{"compound": "MoTaN2", "space_group": "C2/m, #12", "system": "-0.8% [010] uniaxial strain", "method": "PBE", "cell volume per atom [Å^3/atom]": 10}
{"compound": "GeBi2Te4", "space_group": "I-4m2, #119", "method": "rev-vdW-DF2", "cell volume per atom [Å^3/atom]": 35, "experimental value": "GeBi2Te4 (R-3m): volume = 29.61 Å³/atom (diffraction)"}
{"compound": "Ni5Ga3", "space_group": "Cmmm", "system": "+1% uniaxial strain along [100]", "method": "PBE", "cell volume per atom [Å^3/atom]": 12, "experimental value": "unstrained Ni5Ga3 (Cmmm): volume = 11.92 Å³/atom (diffraction)"}
{"compound": "In3GaP4", "space_group": "Pmm2", "method": "MACE-MPA-0 (machine-learned potential)", "cell volume per atom [Å^3/atom]": 25}
{"compound": "BaTiO3", "space_group": "Amm2", "method": "r2SCAN", "cell volume per atom [Å^3/atom]": 13, "experimental value": "volume = 12.87 Å³/atom (diffraction)"}
{"compound": "KScSTe", "space_group": "Pmm2", "method": "revPBE", "cell volume per atom [Å^3/atom]": 38}
{"compound": "AgCu2Sn", "space_group": "P-6m2", "system": "+1.6% biaxial strain in the (0001) plane", "method": "r2SCAN", "cell volume per atom [Å^3/atom]": 18}
{"compound": "LiRbSO", "space_group": "P3m1, #156", "method": "SevenNet-0 (machine-learned potential)", "cell volume per atom [Å^3/atom]": 25}
{"compound": "ordered Mg0.5Zn0.5Br2", "space_group": "Cmmm, #65", "method": "SevenNet-0 (machine-learned potential)", "cell volume per atom [Å^3/atom]": 29}
{"compound": "rhombohedral perovskite potassium niobate", "system": "(0001) in-plane biaxial strain of +2%", "method": "PBE", "cell volume per atom [Å^3/atom]": 14, "experimental value": "unstrained KNbO3 (P4mm): volume = 12.98 Å³/atom (diffraction)"}
{"compound": "Ni3PtSi4", "space_group": "Pmc2_1, #26", "system": "+1% [100] uniaxial strain", "method": "PBE", "cell volume per atom [Å^3/atom]": 13}
{"compound": "WMoS2Se2", "space_group": "P-3m1", "method": "r²SCAN+D3(BJ)", "cell volume per atom [Å^3/atom]": 19}
{"compound": "double perovskite OsLiBa2O6", "system": "(111) in-plane biaxial strain of +0.75%", "method": "PBE", "cell volume per atom [Å^3/atom]": 14, "experimental value": "unstrained OsLiBa2O6 (Fm-3m): volume = 13.31 Å³/atom (diffraction)"}
{"compound": "Tl2FBr", "space_group": "P4/mmm, #123", "method": "LDA", "cell volume per atom [Å^3/atom]": 28}
{"compound": "GeSn4S2Te3", "space_group": "I4mm, #107", "system": "at 1.5 GPa", "method": "r2SCAN", "cell volume per atom [Å^3/atom]": 28}
{"compound": "ordered Ba0.5Ca0.5Sb2", "space_group": "Pm, #6", "method": "PBE", "cell volume per atom [Å^3/atom]": 33}
{"compound": "cubic rubidium hexabromostannate", "system": "(110) in-plane biaxial strain of +1.5%", "method": "PET-OMat-S+D3(BJ) (machine-learned potential)", "cell volume per atom [Å^3/atom]": 35}
{"compound": "RhMnPr2O6", "space_group": "P2_1/c, #14", "method": "PBE+U", "cell volume per atom [Å^3/atom]": 13}
{"compound": "CuInO", "space_group": "Cmme, #67", "system": "at 15 GPa", "method": "revPBE", "cell volume per atom [Å^3/atom]": 14}
{"compound": "Ga2BAs3", "space_group": "P3m1", "system": "at 1 GPa", "method": "r2SCAN", "cell volume per atom [Å^3/atom]": 20}
{"compound": "LiBiTeO6", "space_group": "Imma", "method": "PET-OMat-S+D3(BJ) (machine-learned potential)", "cell volume per atom [Å^3/atom]": 16}
{"compound": "B2NP", "space_group": "R3m, #160", "system": "ordered, space group Pm, 50% unlike pairs", "method": "PBE", "cell volume per atom [Å^3/atom]": 9}
{"compound": "Pd4HfCaP4", "space_group": "C2/m, #12", "system": "-1% [010] uniaxial strain", "method": "MACE-MPA-0 (machine-learned potential)", "cell volume per atom [Å^3/atom]": 16}
{"compound": "ZrHfSi2Se8", "space_group": "I-4m2, #119", "method": "PBE", "cell volume per atom [Å^3/atom]": 25}
{"compound": "NbMoAs2", "space_group": "P-6m2", "method": "PBEsol", "cell volume per atom [Å^3/atom]": 16}
{"compound": "TiHfSr2O6", "space_group": "I4/m, #87", "system": "(110) in-plane biaxial strain of +1.6%", "method": "PBEsol", "cell volume per atom [Å^3/atom]": 13}
{"compound": "monoclinic BiSrO3", "system": "(001) in-plane biaxial strain of +3%", "method": "r2SCAN", "cell volume per atom [Å^3/atom]": 16, "experimental value": "unstrained BiSrO3 (P21/c): volume = 15.38 Å³/atom (diffraction)"}
{"compound": "Sn8AuNi", "space_group": "C222, #21", "system": "(001) in-plane biaxial strain of -2%", "method": "r2SCAN", "cell volume per atom [Å^3/atom]": 23}
{"compound": "CuRu3", "space_group": "Pmm2, #25", "method": "PBE", "cell volume per atom [Å^3/atom]": 13}
{"compound": "ReMo2NbS8", "space_group": "Imm2, #44", "system": "(010) in-plane biaxial strain of -1.5%", "method": "PBE+D3(BJ)", "cell volume per atom [Å^3/atom]": 17}
{"compound": "YAgTe2", "space_group": "P-4m2, #115", "system": "at 1 GPa", "method": "PBE", "cell volume per atom [Å^3/atom]": 37}
{"compound": "Al2InScN4", "space_group": "I-4, #82", "system": "+1.2% [001] uniaxial strain", "method": "r2SCAN", "cell volume per atom [Å^3/atom]": 13}